Benchmark for YZnPO (R-3m)

Lattice constant c. Calculations give 30.3 Å with HSE06 hybrid DFT, 29.99 Å with DFT (PBEsol) and 30.29 Å with r2SCAN meta-GGA. In the lab it is 30.319 Å.

Lattice constant a. Calculations give 3.848 Å with DFT (PBEsol), 3.875 Å with r2SCAN meta-GGA and 3.883 Å with HSE06 hybrid DFT. Measurements give 3.883 Å.